Computed values

IrSiP (space group Pmn21, No. 31) by HSE => theoretical band gap 0.48 eV
SrGa2Te4 (space group I422, No. 97) by r2SCAN+rVV10 => theoretical band gap 0.55 eV [experiment: SrGa2Te4 (I4/mcm): band gap 0.93 eV (powder, 295 K, diffuse reflectance)]
Sm6MoO12 (space group R-3, No. 148) by HSE (remark: 4f levels left out) => theoretical band gap 3.70 eV
Zr2Si3Sb (space group Cmcm, No. 63) by r²SCAN => theoretical band gap 0.00 eV
KSc2Ta3O2N3 (space group P3m1) by r²SCAN => theoretical band gap 0.00 eV
PbCe2ThGe4O16 (space group P1) by r²SCAN => theoretical band gap 1.59 eV
PdSe (space group P42/mbc) by r²SCAN => theoretical band gap 0.35 eV [experiment: PdSe (P42/m): band gap 0.2 eV (thermal gap)]
Fe7Ge4 (space group Cmcm, No. 63) by r²SCAN => theoretical band gap 0.00 eV
MgThN2 (space group R-3m, No. 166) by HSE => theoretical band gap 2.44 eV
Sc2SiSe (space group Cmcm) by r²SCAN => theoretical band gap 0.00 eV
m-LaVO4 by evGW0 => theoretical band gap 6.24 eV [experiment: band gap 3.5 eV (monoclinic monazite, powder)]
Rb2CuTaTe4 (space group Fddd, No. 70) by HSE => theoretical band gap 1.54 eV